DFT results

beta-GaS, ε_biaxial = -2.25%, strain plane (0001); HSE06; computed widest gap near the Fermi level: 2.456 eV; computed gap between filled and empty levels: 2.456 eV [measured: unstrained GaS (beta polytype, hexagonal, P63/mmc): band gap = 2.53 eV (300 K, photomodulated reflectance)]
cubic double perovskite WZnBa2O6, neutral Zn-on-W antisite (Zn_W), 40-site supercell; HSE06; computed widest gap near the Fermi level: 3.701 eV; computed gap between filled and empty levels: 0.000 eV